Within PBEsol+D3, the (111) surface of vacancy-ordered double perovskite Cs2TeCl6 (18.1-Å-thick slab) is found to have an ionization potential (IP) of 6.09 eV.

Ta2Nb2C3 (R3m) was studied in MACE-MPA-0 (machine-learned potential) (remark: without LO-TO splitting), where its highest Γ-point phonon frequency equals 680 cm-1.

Within PET-MAD-S 1.6 (machine-learned potential), the (11-20) surface of rhombohedral Sb (R-3m, rhombohedral) (13.1-Å-thick slab) is found to have a surface energy σ of 0.50 J m-2.

C15 HfZn2 (Fd-3m) was studied in GGA-PBEsol, where its lattice parameter a equals 7.226 Å. Experiment gives HfZn2 (Fd-3m) a = 7.32 Å (experimental value quoted from Drašner and Blažina).

The (100) surface of Zr2SnSiO8 (I-4m2) (10.2 Å film) was studied in GGA-PBE, where its conduction band minimum below the vacuum level equals 4.30 eV.

A neutral Ta vacancy (VTa) in Ta4GeC3 (P-43m, cubic) (64 atoms per supercell) was studied in r²SCAN, where its D(E) averaged from about 0.4 eV below to about 0.4 eV above E_F equals 0.399 states/eV per atom.

The (110) surface of rutile SnO2 (10.2-Å-thick slab) was studied in revPBE+D3(BJ), where its conduction band minimum below the vacuum level equals 6.39 eV. Experiment gives SnO2 (P42/mnm) an electron affinity of 4.8 eV.

A sheet of Sb2Se3 (Pnma) (3 layers) was studied in PBE+D2, where its conduction band minimum below the vacuum level equals 4.21 eV. In the lab, Sb2Se3 (Pnma) shows an electron affinity of 4.15 eV.